First-principles data

Compound; Space group; Case; Theory; Cell volume per atom [Å^3/atom]; experimental value
VNbC2; P-6m2; -; PBEsol; 11.7; -
B1 RbF; -; -; rSCAN; 22.2; volume 22.43 Å³/atom (diffraction)
C; Fd-3m; at 9 GPa; PBE; 5.6; C (Fd-3m) at ambient pressure: volume 5.67 Å³/atom (303 K, diffraction)
ZrTiN2; P4/mmm; (1,1) superlattice; PBE; 11.0; -